How well do first-principles methods describe Pb2Mn3(HPO4)2(PO4)2 (P21/c)?

Volume: calculated: r²SCAN+U 12.39 Å³/atom; DFT (r2SCAN) 12.34 Å³/atom | lab: 12.29 Å³/atom (296 K, diffraction)